Calculated properties

PBEsol+DMFT at 600 K with a fixed double counting gives Fe2VAl (Fm-3m) (double counting: fixed, kelvin: 600) a magnetic ions' share of the states at the poorer edge of the gap by DMFT, taken as 0 if there is no gap or a wide band sets it of 0.0 %.
r2SCAN+rVV10 predicts that vacancy-ordered double perovskite potassium hexachlorotitanate(IV) has a formation energy of -2.15 eV per atom. In the lab, it shows a formation enthalpy of -1761 kJ/mol (powder, 298.15 K, National Bureau of Standards evaluation of thermochemical measurements).